Calculations on body-centered cubic sodium with DFT-r2SCAN yield an elastic constant C33 of 8.8 GPa, an elastic constant C44 of 6.4 GPa and an elastic constant C66 of 6.4 GPa. As measured, Na (Im-3m) has a C44 of 4.26 GPa (bcc, single crystal).

Calculations on D03 Fe3Ga (space group Fm-3m) with DFT-r2SCAN yield a lattice constant a of 5.789 Å. Experimentally, it has a = 5.812 Å.

With r2SCANh, we obtain for tetragonal La10OSe14 (space group I41/acd) a lattice constant a of 15.992 Å and a lattice constant c of 21.138 Å. In the lab, it shows a = 15.92, c = 21.065 Å (293 K, diffraction).

With B3LYP, we obtain for Sm-211 (BaCuO5Sm2) (remark: in its own antiferromagnetic order; 4f moments left out) a net magnetic moment of 0.00 μB/atom.

With revTPSS, we obtain for YAlO3 (space group Pnma) an isotropic shear modulus of 119 GPa, an isotropic Young's modulus of 297 GPa, an isotropic Poisson's ratio of 0.251, an elastic constant C11 of 295 GPa, an elastic constant C12 of 128 GPa and an elastic constant C13 of 129 GPa.

Calculations on half-Heusler LiCdP (space group F-43m) with vdW-DF3-opt2 yield a lattice constant a of 6.077 Å. When LiCdP (F-43m) is measured, a = 6.087 Å (MgAgAs type).

With r2SCANh, we obtain for cobalt triantimonide skutterudite a lattice constant a of 9.023 Å. When it is measured, a = 9.034 Å (skutterudite, 298 K).

Calculations on Pb7O4(BO3)Br3 (space group C2/c) with rev-vdW-DF2 yield a lattice constant a of 16.321 Å, a lattice constant b of 8.994 Å, a lattice constant c of 21.430 Å and a cell angle β of 97.14 degrees.

Calculations on CsCl-type LuPd (space group Pm-3m) with DFT-HSE06 yield a net magnetic moment of 0.00 μB/atom.

With DFT-PBEsol, we obtain for double perovskite CaO6Sr2W (space group P21/c) a lattice constant a of 5.722 Å, a lattice constant b of 5.859 Å, a lattice constant c of 9.969 Å and a cell angle β of 125.19 degrees. Measurements on it find a = 5.77, b = 5.854 Å (powder X-ray diffraction, on the paper's own axes).

Calculations on paraelectric RDP (space group I-42d) with DFT-HSE06 yield a formation energy of -1.89 eV/atom. Experimentally, RbH2PO4 (I-42d) has a formation enthalpy of -1562.9 kJ/mol (298 K).

With LAK, we obtain for geversite (platinum diantimonide) a lattice constant a of 6.628 Å. When it is measured, a = 6.44 Å (pyrite type).

With an optimally tuned hybrid with spin-orbit coupling, we obtain for hexagonal CaO11Ta4 (space group P6322) (on the r2SCAN structure) a calculated least direct gap of 5.71 eV. In experiments on it, the band gap is 4.4 eV (powder).

With r2SCAN with independent particles and HSE06's gap, where absorption reaches 1 per μm, we obtain for tetragonal ClMoNa3O4 (space group P4/nmm) (on the r2SCAN structure) a calculated optical gap of 6.05 eV.

Calculations on 1T-platinum(IV) sulfide (space group P-3m1) with DFT-r2SCAN yield a highest phonon at Γ with LO-TO splitting of 340 cm⁻¹.

With DFT-r2SCAN, we obtain for hexagonal Ge3Zr5 (space group P63/mcm) a lattice constant a of 8.081 Å and a lattice constant c of 5.617 Å. When it is measured, a = 7.99 Å (Mn5Si3 type, at 31.2% Ge).

Calculations on scheelite-type calcium molybdate (space group I41/a) with DFT-r2SCAN yield a highest phonon at Γ with LO-TO splitting of 916 cm⁻¹.

With DFT-r2SCAN, we obtain for orthorhombic germanium(IV) sulfide (space group Fdd2) a volume of 26.9 Å³/atom. Experiment gives GeS2 (Fdd2) a volume of 24.82 Å³/atom (diffraction).

Calculations on monoclinic AsKSe2 (space group Cc) with PBE+D3 yield a formation energy of -0.60 eV/atom.

With PBE0, we obtain for monoclinic NiP2 (space group C2/c) (on the r2SCAN structure) a calculated band gap of 1.67 eV. Measurements on it find an optical gap of 0.73 eV (300 K, direct).

Calculations on Co2FeSi (space group Fm-3m) with B3LYP yield a volume of 11.4 Å³/atom.

With HSEsol, we obtain for tetragonal TlSe (space group I4/mcm) a calculated band gap of 0.49 eV. When it is measured, the band gap is 0.74 eV (298 K).

Calculations on cubic Ta (tantalum metal) (space group Im-3m) with MS2 yield a volume of 17.6 Å³/atom. As measured, it has a volume of 18.06 Å³/atom (diffraction).

With optB86b-vdW, we obtain for Ni (space group Fm-3m) a longitudinal speed of sound of 6.17 km/s, a transverse speed of sound of 3.31 km/s and a Debye temperature of 496 K. Measurements on Ni (Fm-3m) find a longitudinal speed of sound of 5.63 km/s (polycrystal, 293 K), a transverse speed of sound of 3 km/s (isotropic) and a Debye temperature of 441 K (calorimetric, limit at 0 K).